Computed values

Measurements on Ba2F4O3W (Cc) find a volume of 15.59 Å³/atom (diffraction).
Task: estimate the r²SCAN result for Ba2F4O3W (space group Cc, No. 9).
Answer: mean atomic volume 15.7 A^3/atom